Computed values

formula & space group & system & experiment & functional & result \\
\hline
HfZrTi2N4 & Pmm2 & - & - & r2SCAN+D3(BJ)+SOC & formation energy -1.88 eV per atom \\
InPb & Fddd, #70 & - & - & PBEsol & density of states within about 0.4 eV of the Fermi level 0.488 states/eV per atom \\
Sc$_2$AlN$_3$ & Immm, #71 & -1% strain applied along the [001] axis & - & r2SCAN & lowest optical phonon at the zone centre (negative if imaginary) -79.41 cm⁻¹ \\
B2 CoFe & Pm-3m & - & ordered moment 2.9 μB (for Fe) & r2SCAN & density of states within about 0.2 eV of the Fermi level 0.339 states/eV per atom; mean Fermi velocity 6.722 10⁵ m/s; spin polarisation near the Fermi level -23.89 %; largest spin moment on one atom 3.095 μB \\
InGaSTe$_2$ & Cc, #9 & -1.5% biaxial strain in (001), no Poisson relaxation & - & r2SCAN & mean distance to the nearest neighbour 2.428 Å; shortest distance from Te to its first shell of neighbours 2.637 Å; longest distance from Te to its first shell of neighbours 2.848 Å \\
Si (silicon) & P2$_1$/m, #11 & at 4 gigapascals & Si (Fd-3m) at ambient pressure: volume 20.02 Å³/atom (diffraction) & PET-OMAD-S (machine-learned potential) & volume 19.7 Å³ per atom \\
Ta$_3$Nb$_2$ & I4/mmm, #139 & - & - & r2SCAN & volume 18.1 Å³ per atom \\
Ba$_3$CaFeRuO$_9$ & P3m1, #156 & - & - & HSE06 & net magnetic moment 0.40 μB per atom \\